Formula; Symmetry; System; Theory; Remark; Result; experiment
ordered Ga0.5Al0.5P; P3m1, no. 156; -1.5% [11-20] uniaxial strain; PBE; -; "unit-cell parameter a 3.883 Å; lattice parameter c 12.80 Å; D_calc 3.185 g/cc; nearest-neighbor distance averaged over all atoms 2.370 Å; smallest first-neighbour distance of aluminum 2.368 Å; maximum distance from Al to its first-shell neighbors 2.390 Å"; -
lithium vanadium oxide (Li7VO6); R3, no. 146; -; PET-OMat-S (machine-learned potential); without LO-TO splitting; highest phonon wavenumber at q = 0 (without LO–TO splitting) 684 cm^-1; -
PtGe (platinum monogermanide); F-43m, no. 216; -; PBEsol; -; formation energy -0.12 eV/atom; PtGe (Pnma): formation enthalpy -90.79 kJ/mol (direct synthesis calorimetry)
Li2Ag3 intermetallic; I4/mmm, no. 139; +2.4% (001) biaxial strain; PBEsol; doubtful: the k-mesh, or the interpolation on it, may be too coarse; DOS within ~0.2 eV of EF 0.283 states/eV per atom; -